Simulation summary

DFT-PBE gives CoLu2Sn4 (Cmcm) a formation energy from the elements of -0.43 eV atom⁻¹.
DFT-PBE gives Gd2CuO4 (I4/mmm) (-1.5% biaxial strain in the (001) plane) an average volume per atom of 12.8 A^3/atom. When unstrained Gd2CuO4 (I4/mmm) is measured, the volume is 12.85 Å³/atom (diffraction).
EAM (force field) predicts that Fe3Pt6Ni2Ag (C2/m) (-1.2% biaxial strain in the (010) plane) has a strain energy Es of 3.509 meV per atom and an average in-plane normal stress (+ tensile, − compressive) of -3.508 GPa.
r2SCAN+rVV10 predicts that S4VW (P-6m2) has a formation energy from the elements of -1.04 eV atom⁻¹.